Calculated properties

PCl3 (Pnma) | r²SCAN+rVV10 | net magnetization: 0.0 μ_B/atom
AgAlTe₂ (silver aluminium telluride) (#122) | HSEsol | calculated Eg (direct): 2.09 eV | calculated density: 5.43 g/cm³ | energy relative to the most stable decomposition products: -61 meV per atom; vs lab value: band gap 2.27 eV (300 K, room-temperature measurement quoted from Tell et al.)
Mg₃Ti₂H (#63) | DFT (r2SCAN) | mean atomic volume: 17 Å3/atom
PbScInTeSe₆ (#5) | r²SCAN+rVV10 | calculated density: 5.69 g/cm³ | energy of cohesion: 3.63 eV atom⁻¹